Computed values

crystal & space group & case & method & remark & result & measured \\
\hline
PbFCl-type PrOCl & #129 & - & r2SCAN & - & energy of formation -3.4 eV per atom & formation enthalpy -1014 kJ/mol (powder, average of published experimental values) \\
Hg$_2$Os$_2$O$_7$ pyrochlore & - & - & r2SCAN & - & density 10.91 g/cm³; energy above competing phases -49 meV/atom; cohesive energy 4.27 eV/atom; states at Fermi level 0.11 per eV per atom & - \\
orthorhombic Ag$_2$CrO$_4$ & - & - & HSE06 & - & calculated least direct gap 2.55 eV & - \\
Cs$_4$CuO$_4$ & #12 & - & PBE & - & net moment 0.1 μB per atom & - \\
Na3FeO4 & C2/m & - & r²SCAN+U & - & volume 11 Å³ per atom & - \\
WB$_4$ & #194 & ISPIN = 1 & r2SCAN & - & density 9.13 g/cm³; cohesive energy 6.79 eV/atom; states at Fermi level 0.09 per eV per atom & - \\
RbIF$_6$ & #166 & - & PBE & - & energy of formation -1.9 eV per atom & - \\
Ac$_2$CoMnO$_6$ & #12 & - & r²SCAN+U fit to orders & - & magnon bandwidth by the fit to orders 174 meV; Curie-Weiss temperature by the fit to orders 484 K; spin-wave stiffness by the fit to orders 209 meV Å² & - \\
tetragonal TlS & I4/mcm & - & DD-r²SCANH with spin-orbit coupling & - & calculated band gap 1.4 eV & band gap 0.9 eV \\
BaZnO2 & C2/c & no spin & r²SCAN+U & - & energy of formation -2.2 eV per atom & - \\
Li2CaHfO4 & I-4m2 & - & r2SCAN & - & density 5.24 g/cm³; cohesive energy 5.88 eV/atom & - \\
RbCoCl$_3$ & #123 & - & r²SCAN linear response, mean field & - & mean-field Néel temperature by linear response 473 K & - \\
CsFeSiO$_4$ & #216 & - & r²SCAN+U & - & net moment 0.0 μB per atom & - \\
BaCuScS$_3$ & #63 & - & HSEsol & - & net moment 0.0 μB per atom & - \\
Rh$_2$CuIn & #225 & - & r2SCAN & - & volume 15 Å³ per atom & - \\
Ac2MnFeO6 & I4/m & - & r²SCAN+U & - & largest atomic moment 3.91 μB; magnetisation 0.00 T; lead of parallel spins over the best other order -105 meV per magnetic atom & - \\
KNi2Se2 & I4/mmm & - & isotropic Eliashberg theory in PBEsol & - & superconducting temperature by isotropic Eliashberg theory 4.1 K & superconducting temperature 0.8 K (by heat capacity, on a powder) \\
V$_4$OF$_6$ & #123 & - & a study of an altermagnet's splitting in HSE06 (with r²SCAN+U's k-mesh correction) & from a coarse k-mesh & mean altermagnetic splitting in HSE06 0.425 eV & - \\
CsSbF$_6$ & #163 & - & r2SCAN & - & net moment 0.0 μB per atom & - \\
Li$_2$BaGeS$_4$ & #121 & - & an optimally tuned hybrid with spin-orbit coupling & - & calculated band gap 4.0 eV & band gap 3.66 eV (tetragonal) \\
NiS$_3$ & #4 & - & PBE & - & density 2.69 g/cm³; energy above competing phases 32 meV/atom; cohesive energy 3.68 eV/atom & - \\
Ba$_3$MgON$_2$ & #123 & - & HSE06 & - & calculated band gap 0.8 eV & - \\
Li$_3$ScBi$_2$ & #224 & - & HSE06 & - & calculated least direct gap 1.38 eV & - \\
LiSnF$_3$ & #160 & compare: mixture & LDA against the same mixture & - & energy in LDA above the mixture of its competing phases 10 meV per atom & - \\